Calculated properties

Q: What does PBEsol give for La2Sb (space group I4/mmm)?
A: The DOS within ~0.2 eV of E_F is 1.331 states/eV per atom.

Task: estimate the LDA result for CdAg (space group Pm-3m).
Answer: DOS within ~0.2 eV of E_F 0.242 states/eV per atom

Q: What does PBEsol give for PbGe4 (space group I-4m2) (+3.6% biaxial strain in the (001) plane)?
A: The DOS within ~0.2 eV of E_F is 0.150 states/eV per atom, the strain energy E_s is 17.01 meV/atom and the half-trace of the in-plane stress tensor (compression negative) is 2.684 GPa.

Task: estimate the PBEsol result for beta-MnB.
Answer: DOS within ~0.2 eV of E_F 0.490 states/eV per atom, electron spin polarization in an energy window around E_F 27.51 % and largest local magnetic moment (spin contribution) 1.937 Bohr magnetons

Task: estimate the LDA result for Cd2Si2Sb3I3 (space group Cm) (on the lattice of Cd2Si2As3I3).
Answer: DOS within ~0.2 eV of E_F 0.350 states/eV per atom

Q: What does PBE give for InAuO (space group Cmme) (at 6 GPa)?
A: The DOS within ~0.2 eV of E_F is 0.100 states/eV per atom.

Q: What does PBEsol give for Ni3Fe (space group I4/mmm) (-1.2% biaxial strain in the (001) plane)?
A: The DOS within ~0.2 eV of E_F is 0.986 states/eV per atom, the average v_F is 2.422 10⁵ m/s, the electron spin polarization in an energy window around E_F is -67.10 %, the largest local magnetic moment (spin contribution) is 2.729 Bohr magnetons, the strain energy E_s is 2.936 meV/atom and the half-trace of the in-plane stress tensor (compression negative) is -3.695 GPa.
In experiments on unstrained Ni3Fe (Cu3Au type (L1_2), Pm-3m), the ordered moment is 2.97 μB (for Fe, 298 K, neutron diffraction and magnetization).

Q: What does PW91 give for PdFe (space group P4/mmm) (on the lattice of NiFe)?
A: The DOS within ~0.2 eV of E_F is 0.549 states/eV per atom, the average v_F is 5.249 10⁵ m/s, the electron spin polarization in an energy window around E_F is -29.52 % and the largest local magnetic moment (spin contribution) is 2.632 Bohr magnetons.
In experiments on unstrained PdFe (alloy, Fm-3m), the ordered moment is 2.85 μB (for Fe).

Task: estimate the PBEsol result for Co4GeSi (space group P-6m2) (at 2.5 GPa).
Answer: DOS within ~0.2 eV of E_F 0.963 states/eV per atom

Task: estimate the r2SCAN result for Ag5PdSn2 (space group Pmm2).
Answer: DOS within ~0.2 eV of E_F 0.277 states/eV per atom

Task: estimate the r2SCAN result for HfZr2CN2 (space group I4mm) (+0.8% biaxial strain in the (001) plane).
Answer: DOS within ~0.2 eV of E_F 0.258 states/eV per atom

Q: What does rev-vdW-DF2 give for H2CoO2 (space group P-3m1) (-1.5% biaxial strain in the (0001) plane) (remark: doubtful: the average over energy may be far from the value at the Fermi level itself, and can even change the other way)?
A: The DOS within ~0.2 eV of E_F is 0.839 states/eV per atom.

Task: estimate the r2SCAN result for ordered NiGe0.25Si0.75 (space group R3) (-1% biaxial strain in the (11-20) plane).
Answer: DOS within ~0.2 eV of E_F 0.310 states/eV per atom, strain energy E_s 1.936 meV/atom and half-trace of the in-plane stress tensor (compression negative) -2.659 GPa

Task: estimate the LDA result for TiF (space group Fm-3m) (at 10 GPa).
Answer: DOS within ~0.2 eV of E_F 1.003 states/eV per atom and enthalpy difference with respect to the P42/mmc structure 431.9 meV/atom

Task: estimate the r2SCAN result for Ta2Nb4C3 (space group C2/m) (C2/m order with 44% unlike pairs).
Answer: DOS within ~0.2 eV of E_F 0.265 states/eV per atom

Task: estimate the PW91 result for ordered Zr0.5Ti0.5Si2 (space group Amm2) (+2% biaxial strain in the (001) plane).
Answer: DOS within ~0.2 eV of E_F 0.261 states/eV per atom

Q: What does PBEsol give for Si3CGe2 (space group P3m1) (+1.5% biaxial strain in the (0001) plane) (remark: doubtful)?
A: The DOS within ~0.2 eV of E_F is 0.121 states/eV per atom.

Task: estimate the PBEsol result for RhO2 (space group I41/amd).
Answer: DOS within ~0.2 eV of E_F 0.734 states/eV per atom and E − E_rutile 224.3 meV/atom

Task: estimate the PBEsol result for CoRh (space group P4/mmm).
Answer: DOS within ~0.2 eV of E_F 1.265 states/eV per atom, electron spin polarization in an energy window around E_F -28.39 % and largest local magnetic moment (spin contribution) 1.788 Bohr magnetons

Task: estimate the r2SCAN result for Sn4CSi3 (space group Pmm2).
Answer: DOS within ~0.2 eV of E_F 0.159 states/eV per atom

Q: What does PBE+D3(BJ) give for CuO2 (space group Cmcm)?
A: The DOS within ~0.2 eV of E_F is 0.774 states/eV per atom.

Task: estimate the r2SCAN result for SrPt5 (space group P6/mmm) (on the lattice of CaPt5).
Answer: DOS within ~0.2 eV of E_F 0.527 states/eV per atom

Task: estimate the r2SCAN result for Ru2CoCu (space group Pmm2).
Answer: DOS within ~0.2 eV of E_F 0.965 states/eV per atom, average v_F 2.882 10⁵ m/s, electron spin polarization in an energy window around E_F -4.15 % and largest local magnetic moment (spin contribution) 1.826 Bohr magnetons

Q: What does PBE+D3(BJ) give for Li2AgHF2 (space group P-3m1) (-0.75% biaxial strain in the (0001) plane) (remark: doubtful)?
A: The DOS within ~0.2 eV of E_F is 0.056 states/eV per atom.